First-principles data

SnAl<sub>2</sub>CaO<sub>6</sub> [R32, No. 155], at 10 GPa by PBEsol -> cell volume per atom 9.6 Å³ per atom
HgZn2S2Se [P3m1] by PBE -> cell volume per atom 23.4 Å³ per atom
cubic NbN by CHGNet 0.3.0 (machine-learned potential) -> cell volume per atom 11.0 Å³ per atom; vs measured: volume 10.50 Å³/atom (diffraction)
cubic TiBaO<sub>3</sub> [Pm-3m, No. 221], started as Pmmm by r²SCAN -> cell volume per atom 12.7 Å³ per atom; vs measured: volume 13.61 Å³/atom (diffraction)